With LDA, we obtain for Sr4Ag4AsPBi2 [P3m1, #156] ((1+1) SL) (remark: doubtful: it includes the strain energy of another functional's geometry) an energy of formation of -0.68 eV per atom.
Calculations on YSiGe [P2/c, #13] ((2+2) SL) with r2SCAN yield a density of 5.140 g/cm³, a mean distance to the nearest neighbour of 2.612 Å, a lattice constant a of 5.594 Å, a lattice constant b of 5.591 Å, a lattice constant c of 8.302 Å and a β of the conventional cell of 109.3 °.
With PBEsol, we obtain for Cu3FeSe2S2 [Cmm2, #35] ((1+1) SL) a density of 5.090 g/cm³, a mean distance to the nearest neighbour of 2.257 Å, a lattice constant a of 7.394 Å, a lattice constant b of 7.734 Å, a lattice constant c of 5.346 Å and a mean distance from Se to its 4 nearest neighbours of 2.376 Å.
With PET-OMat-S (machine-learned potential), we obtain for RuWCo2 [Pmm2, #25] ((1+1) SL) an energy of formation of 0.01 eV per atom.
Experiment gives CeCoSiH (P4/nmm) a = 3.955, c = 7.861 Å. Calculations on CeCoSiH [P4/nmm, #129] with r2SCAN yield a density of 6.665 g/cm³, a mean distance to the nearest neighbour of 2.312 Å, a lattice constant a of 3.880 Å, a lattice constant c of 7.551 Å and a mean distance from Si to its 4 nearest neighbours of 2.266 Å.
With r2SCAN, we obtain for ordered NdIn0.5Al0.5 [P4/mmm, #123] a net moment of 1.78 μB per atom.
Calculations on Ni2Pd2Si [Cmmm, #65] ((1+1) SL) with r2SCAN yield a volume of 13.3 Å³ per atom.
With r2SCAN, we obtain for BaHI [P4/nmm, #129] an energy of formation of -1.53 eV per atom.
Calculations on TiCrMo2C2N2 [P-3m1, #164] ((2+2) SL) with PBEsol yield an energy of formation of -0.50 eV per atom.
Calculations on TaMoRh2 [P4/mmm, #123] ((2+2) SL) with r2SCAN yield a density of 13.27 g/cm³, a mean distance to the nearest neighbour of 2.750 Å, a lattice constant a of 2.790 Å, a lattice constant c of 15.51 Å, a mean distance from Ta to its 12 nearest neighbours of 2.791 Å and a mean distance from Mo to its 12 nearest neighbours of 2.757 Å.
With HSE06, we obtain for Ti2Si [P4/nmm, #129] an elastic constant C33 of 317.4 GPa, an elastic constant C44 of 86.07 GPa and a Poisson's ratio (Hill average) of 0.373.
Calculations on Li3AgH4Se2S2 [P2, #3] ((2+2) SL) with HSE06 yield a volume of 17.7 Å³ per atom.
With revTPSS, we obtain for CaMgGeSiN4 [I-4, #82] ((1+1) SL) a hole mass (harmonic mean over directions) of 1.393 m_e.
With OFR2, we obtain for Sc2Zr3Ti3P4 [Pmn21] (2 + 2 superlattice) (remark: doubtful: it includes the strain energy of another functional's geometry) an energy of formation of -1.08 eV per atom.
With r2SCAN, we obtain for YZn2Ga2 [P4/nmm, #129] a calculated band gap of 0.00 eV.
Calculations on Co3Ni3Pt2 [Pmmn, #59] ((2+2) SL) with LDA yield a calculated band gap of 0.00 eV.